[PET-OMat-S (machine-learned potential)] Hf3GaC (Cmcm): bulk modulus = 146 GPa
[r2SCAN] RuNiCu (Imm2), at 5 GPa: density of states within about 0.2 eV of the Fermi level = 1.348 states/eV per atom, mean Fermi velocity = 2.175 10⁵ m/s
[r2SCAN] TaCo2Ni (I-4m2), +1.5% shear strain between [100] and [001]: net magnetic moment = 0.52 μB/atom
[LDA] MoO2 (Pbcn): density of states within about 0.4 eV of the Fermi level = 0.407 states/eV per atom
[PET-OMat-S (machine-learned potential)] Cd2PbSiP4 (I-42m): formation energy = -0.05 eV/atom
[BLYP] La2OsRhSi4 (Amm2), +2% uniaxial strain along [100]: density of states within about 0.2 eV of the Fermi level = 0.454 states/eV per atom
[PBEsol] Sc4CoCu3 (Pmm2): volume = 16.7 Å³/atom
[vdW-DF-cx] TiNbSb (I4mm): lowest optical phonon at the zone centre (negative if imaginary) = 173.7 cm⁻¹
[r2SCAN] Pb2Cd2SnSe5 (R-3m), R-3m configuration, 0% heteroatomic pairs: lattice constant a = 4.219 Å, lattice constant c = 51.34 Å, density = 7.258 g/cm³, mean distance to the nearest neighbour = 2.944 Å
[r2SCAN+D3(BJ)] AuS2Cl (C2221), +1% uniaxial strain along [100], other dimensions held (remark: doubtful): hole mass (harmonic mean over directions) = 0.830 m_e
[LAK] CoFe3PtNi (Pm): density of states within about 0.2 eV of the Fermi level = 0.501 states/eV per atom, spin polarisation near the Fermi level = -57.29 %, largest spin moment on one atom = 3.033 μB
[PBEsol+D3(BJ)] CdSnS (P3m1): density of states within about 0.2 eV of the Fermi level = 0.326 states/eV per atom, mean Fermi velocity = 7.308 10⁵ m/s
[LDA] PdNiCuIn (Pmmm): bulk modulus = 181 GPa
[PBEsol] Sr2YTaO6 (P21/c), pressurized to 12 GPa: mean electron effective mass = 0.74 m_e
[HSE12s+SOC] IrPtNi2Al4 (I4mm), +3% strain applied along the [110] axis: density of states within about 0.2 eV of the Fermi level = 0.283 states/eV per atom
[rev-vdW-DF2] PdNSe2F6 (Cmmm): density of states within about 0.2 eV of the Fermi level = 0.184 states/eV per atom
[OFR2] ThCr2Si2-type BaPd2As2, pressurized to 4.5 GPa: density of states within about 0.2 eV of the Fermi level = 0.421 states/eV per atom
[PBEsol] Li3PO4 (I-42m): volume = 9.6 Å³/atom; vs expt.: Li3PO4 (Pnma): volume = 9.93 Å³/atom (diffraction)
[HISS] Fr2AsOF5 (I4mm), uniaxial ε_[110] = -2.4%, ε⊥ = 0: calculated smallest direct gap = 6.228 eV, hole mass (harmonic mean over directions) = 2.440 m_e
[PBEsol+SOC] MnH2 (I4/mmm) (remark: not the ground state): net magnetic moment = 0.00 μB/atom
[OFR2] Li2WF6 (P312) (remark: doubtful: the average over energy may be far from the value at the Fermi level itself, and can even change the other way): density of states within about 0.4 eV of the Fermi level = 0.860 states/eV per atom
[PBEsol] Rb2Li2ZrTe4 (C222): bulk modulus = 14 GPa
[r2SCAN] HgGa2S2Se2 (P1): hole mass (harmonic mean over directions) = 0.389 m_e, shear modulus (Hill average) = 22.01 GPa, Young's modulus (Hill average) = 55.95 GPa, Poisson's ratio (Hill average) = 0.271, longitudinal speed of sound in a polycrystal = 3.592 km/s
[PBEsol] cubic perovskite KNiF3, under biaxial strain of +1.5% in the (001) plane, other dimensions fixed (remark: doubtful): hole mass (harmonic mean over directions) = 8.377 m_e
[MEAM (force field)] Co7Pd (P-6m2): lowest optical phonon at the zone centre (negative if imaginary) = 127.9 cm⁻¹
[PBEsol] HfZr3Ni2Ge2Si2 (Cm), at 5 GPa: volume = 15.5 Å³/atom
[optB88-vdW] In3Al2Sb3As2 (Cm), +2% (001) biaxial strain (remark: doubtful: the gap is so narrow that the bands may be crossed or inverted): calculated band gap = 0.02 eV
[SevenNet-0 (machine-learned potential)] Ca4PbSeI2 (P2/m) (remark: doubtful: it relaxed to a cell whose proportions differ from the given one's by over 8%; without LO-TO splitting): highest zone-center phonon frequency = 170 cm-1
[rMS-RPBEl] AuBi (P21/m): density of states within about 0.2 eV of the Fermi level = 0.395 states/eV per atom, mean Fermi velocity = 10.24 10⁵ m/s
[r2SCAN+D3(BJ)] GaAl4Sb2As3 (I-4m2): mean electron effective mass = 0.21 m_e
[PBEsol] Al5N3As2 (I4/mmm): formation energy = -0.31 eV/atom
[PBEsol] Cu3PS4 (I-42m): volume = 16.8 Å³/atom; vs expt.: Cu3PS4 (Pmn21): volume = 17.52 Å³/atom (diffraction)